ZrSiC2 (P3m1), +0.8% biaxial strain in the (0001) plane / DFT (PBEsol) / V/N: 13.3 A^3/atom
rhombohedral zinc germanium nitride (R3m, No. 160) / PET-OMat-S+D3(BJ) (machine-learned potential) / V/N: 11.7 A^3/atom; vs measured: ZnGeN2 (Pna21): volume = 11.40 Å³/atom (diffraction)
trigonal YGe2SbTe5 (P3m1, No. 156), cell parameters taken from ScGe2SbTe5 / DFT (LDA) / computed lowest direct bandgap: 0.305 eV
L12 FeNi3 (Pm-3m, No. 221), biaxially strained by -4.5% in the (001) plane / DFT (LDA) (remark: doubtful: it includes the strain energy of another functional's geometry) / strain energy E_s: -8.224 meV per atom
NaCl-type silver(I) fluoride / PET-OMat-S (machine-learned potential) (remark: without LO-TO splitting) / maximum zone-center phonon frequency (no LO-TO splitting): 165 cm^-1; vs measured: zone-centre TO phonon = 176 cm⁻¹ (low temperature)
BaPbHf2O6 (P4/mmm), -4.5% biaxial strain in the (001) plane / DFT (LDA) / computed lowest direct bandgap: 3.330 eV
tetragonal MoWS6 (P4/mmm, No. 123) / DFT (PBEsol) / crystal density: 3.937 g/cm³ / mean nearest-neighbour (NN) spacing: 2.315 Å / lattice parameter a: 4.634 Å / unit-cell edge length c: 9.274 Å / average S-site bond length (2 nearest neighbors): 2.317 Å
orthorhombic AgK2Sb (Cmcm, No. 63) / DFT (PBE) / hole effective mass (harmonic mean over directions): 1.326 m0